Simulation summary

orthorhombic NbSnTa (Cmcm) | GGA-PBEsol | fully quasi-harmonic average linear thermal expansivity at 300 K using the PBEsol functional: 7.4 ppm/K | magnitude ratio of negative to positive mode contributions to the CTE at 300 K (PBEsol): 0.0 %
rhombohedral Pd₃S₂Tl₂ (R3̄m) | PBEsol, fully quasi-harmonic | fully quasi-harmonic average linear thermal expansivity at 300 K using the PBEsol functional: 22.6 ppm/K
rhombohedral Ga₆P₈YZn₂ (R3̄m) | GGA-PBEsol | fully quasi-harmonic average linear thermal expansivity at 300 K using the PBEsol functional: 6.3 ppm/K | magnitude ratio of negative to positive mode contributions to the CTE at 300 K (PBEsol): 18 %
orthorhombic Nb₂Sb₃Sn (Fmm2) | GGA-PBEsol | fully quasi-harmonic average linear thermal expansivity at 300 K using the PBEsol functional: 10.0 ppm/K | magnitude ratio of negative to positive mode contributions to the CTE at 300 K (PBEsol): 0.0 %
cubic Cu₄DyIn (F4̄3m) | GGA-PBEsol | fully quasi-harmonic average linear thermal expansivity at 300 K using the PBEsol functional: 15.8 ppm/K | magnitude ratio of negative to positive mode contributions to the CTE at 300 K (PBEsol): 0.0 % | mismatch of mean αL(300 K) with 21 × 10⁻⁶ K⁻¹ (DFT-PBEsol): 6.5 ppm/K
hexagonal B₂Pa (P6/mmm) | PBEsol, fully quasi-harmonic | fully quasi-harmonic average linear thermal expansivity at 300 K using the PBEsol functional: 5.5 ppm/K
trigonal Ir₂P₂Pa (P3̄m1) | GGA-PBEsol | fully quasi-harmonic average linear thermal expansivity at 300 K using the PBEsol functional: 6.6 ppm/K | magnitude ratio of negative to positive mode contributions to the CTE at 300 K (PBEsol): 0.0 % | absolute value of the mean linear thermal expansion coefficient at 300 K (PBEsol): 6.4 ppm/K
hexagonal Al₃Th (P6₃/mmc) | PBEsol, fully quasi-harmonic | fully quasi-harmonic average linear thermal expansivity at 300 K using the PBEsol functional: 10.3 ppm/K
trigonal Y₃PaC₂H₄ (P3̄m1) | PBEsol, fully quasi-harmonic | fully quasi-harmonic average linear thermal expansivity at 300 K using the PBEsol functional: 6.6 ppm/K
orthorhombic N₄NaNbZr₂ (Cmmm) | GGA-PBEsol | fully quasi-harmonic average linear thermal expansivity at 300 K using the PBEsol functional: 8.7 ppm/K | magnitude ratio of negative to positive mode contributions to the CTE at 300 K (PBEsol): 0.0 %
rhombohedral B₄NZr₃ (R3̄m) | GGA-PBEsol | fully quasi-harmonic average linear thermal expansivity at 300 K using the PBEsol functional: 5.5 ppm/K | magnitude ratio of negative to positive mode contributions to the CTE at 300 K (PBEsol): 0.0 %
tetragonal CuP₂Si₂ (I4₁/amd) | GGA-PBEsol | fully quasi-harmonic average linear thermal expansivity at 300 K using the PBEsol functional: 3.4 ppm/K | magnitude ratio of negative to positive mode contributions to the CTE at 300 K (PBEsol): 42 %
α-GaLiO₂ | PBEsol, fully quasi-harmonic | fully quasi-harmonic average linear thermal expansivity at 300 K using the PBEsol functional: 17.3 ppm/K [lab value: GaLiO2 (Pna21): linear thermal expansion coefficient = 21.1 10⁻⁶/K (along b, 293 to 1423 K, high-temperature X-ray powder diffraction)]
HoTa4C5 (I4/m) | PBEsol, fully quasi-harmonic | fully quasi-harmonic average linear thermal expansivity at 300 K using the PBEsol functional: 6.4 ppm/K
cubic AsAuSr₂ (Fm3̄m) | GGA-PBEsol | fully quasi-harmonic average linear thermal expansivity at 300 K using the PBEsol functional: 19.6 ppm/K | proportion of the positive thermal expansion contribution cancelled by negative-Grüneisen phonons at 300 K in PBEsol: 0.0 %
epsilon-Ag3Sn (Pmmn) | GGA-PBEsol | fully quasi-harmonic average linear thermal expansivity at 300 K using the PBEsol functional: 24.4 ppm/K | proportion of the positive thermal expansion contribution cancelled by negative-Grüneisen phonons at 300 K in PBEsol: 0.0 % [lab value: linear thermal expansion coefficient = 21 10⁻⁶/K (298 to 333 K)]
orthorhombic AcPdSn (Pnma) | GGA-PBEsol | fully quasi-harmonic average linear thermal expansivity at 300 K using the PBEsol functional: 15.9 ppm/K | magnitude ratio of negative to positive mode contributions to the CTE at 300 K (PBEsol): 0.0 %
MgRh3SiB (P-62m) | GGA-PBEsol | fully quasi-harmonic average linear thermal expansivity at 300 K using the PBEsol functional: 10.6 ppm/K | magnitude ratio of negative to positive mode contributions to the CTE at 300 K (PBEsol): 0.0 %
TcSiP (C2/m) | PBEsol, fully quasi-harmonic | fully quasi-harmonic average linear thermal expansivity at 300 K using the PBEsol functional: 5.9 ppm/K
tetragonal AlGa₄GeSb₄ (I4̄) | GGA-PBEsol | fully quasi-harmonic average linear thermal expansivity at 300 K using the PBEsol functional: 6.3 ppm/K | magnitude ratio of negative to positive mode contributions to the CTE at 300 K (PBEsol): 31 %
rhombohedral N₄SrZr₃ (R3̄m) | PBEsol, fully quasi-harmonic | fully quasi-harmonic average linear thermal expansivity at 300 K using the PBEsol functional: 7.9 ppm/K
Na2Sm3Hg2Tl2 (I4/mmm) | GGA-PBEsol | fully quasi-harmonic average linear thermal expansivity at 300 K using the PBEsol functional: 27.8 ppm/K | magnitude ratio of negative to positive mode contributions to the CTE at 300 K (PBEsol): 4 % | adiabatic compression heating coefficient at 300 K calculated with PBEsol: 13.1 K/GPa
cubic GaLa₆Lu (Fm3̄m) | GGA-PBEsol | fully quasi-harmonic average linear thermal expansivity at 300 K using the PBEsol functional: 16.6 ppm/K | magnitude ratio of negative to positive mode contributions to the CTE at 300 K (PBEsol): 1 %
cubic Ga₆NiU₂ (Fm3̄m) | GGA-PBEsol | fully quasi-harmonic average linear thermal expansivity at 300 K using the PBEsol functional: 12.4 ppm/K | magnitude ratio of negative to positive mode contributions to the CTE at 300 K (PBEsol): 0.0 %